| Compound | Space group | System | lab value | Method | Remark | Result |
|---|---|---|---|---|---|---|
| Cd4Zn3S7 (cadmium zinc sulfide) | #160 | - | - | r2SCAN | without LO-TO splitting | highest Γ-point phonon frequency 338 1/cm |
| KO2Cl | #63 | - | - | PBEsol | without LO-TO splitting | highest Γ-point phonon frequency 819 1/cm |
| chalcopyrite AgGaSe2 | - | +0.8% uniaxial strain along [110] | unstrained AgGaSe2 (chalcopyrite, I-42d): a = 5.991, c = 10.885 Å (301 K, X-ray powder diffraction), density 5.84 g/cm³ (X-ray) | HSE06 | - | a-axis lattice constant 6.052 angstrom; c-axis length 11.00 angstrom; mass density 5.530 g/cm³; average nearest-neighbour interatomic distance 2.486 angstrom; minimum first-shell distance around Se 2.426 angstrom; longest Se bond length in the first coordination shell 2.674 angstrom |
| C | #227 | +1.12% shear strain between [001] and [110] | unstrained C (Fd-3m): smallest direct gap 7.3 eV (ultraviolet reflectance with Kramers-Kronig analysis) | r²SCAN+D3(BJ)-ATM | - | calculated minimum vertical band gap 5.716 eV |
| Sc2AsBi | #194 | at 1.5 GPa | - | HSE06 | - | mean density of states in a window of roughly ±0.2 eV centred on EF 0.174 states/eV per atom |
| Sc4Cu3 intermetallic | #166 | - | - | r2SCAN | - | volume 18.7 A^3/atom |
| Zn2SnSeS3 | #8 | - | - | PBEsol | - | volume 22.6 A^3/atom |
| Ca4AsSeSCl | #119 | +1% uniaxial strain along [100] | - | r2SCAN | - | min. optical phonon freq. at Γ (imag. as negative) 93.84 1/cm; mean electronic dielectric constant ε∞ 5.238; orientationally averaged refractive index in the long-wavelength limit 2.289 |
| ordered K0.5Na0.5InSi | #99 | - | - | vdW-DF2 | - | volume 30.1 A^3/atom |
| RuB (ruthenium boride) | #194 | - | - | HSEsol | - | volume 9.8 A^3/atom |
| ZrAuCuAl intermetallic | #216 | - | - | PBEsol | - | calculated band gap Eg 0.00 eV |
| ordered Pd3Te1.5Se0.5 | #146 | - | - | MS1 | - | mean density of states in a window of roughly ±0.2 eV centred on EF 0.303 states/eV per atom |
| Au4InSn3 intermetallic | #25 | on the lattice of Au4AgSn3 | - | r2SCAN | - | min. optical phonon freq. at Γ (imag. as negative) 33.11 1/cm |
| BaGe2O3 | #74 | - | - | SevenNet-l3i5 (machine-learned potential) | - | min. optical phonon freq. at Γ (imag. as negative) 46.19 1/cm |
| BaPdCuAl intermetallic | #160 | - | - | PBEsol | - | C44 -3.86 GPa; polarization-averaged intraband plasma energy 4.616 eV; ωp (basal plane) 5.419 eV; Drude plasma frequency for light polarized along c 2.280 eV; direction-averaged resistivity scaling figure of merit (ρ0λ) 15.64 10⁻¹⁶ Ω m²; in-plane ρλ product 11.92 10⁻¹⁶ Ω m² |
| CsIrTe2 (cesium iridium telluride) | #164 | - | - | r2SCAN | doubtful | conduction-band effective mass 0.36 m_e |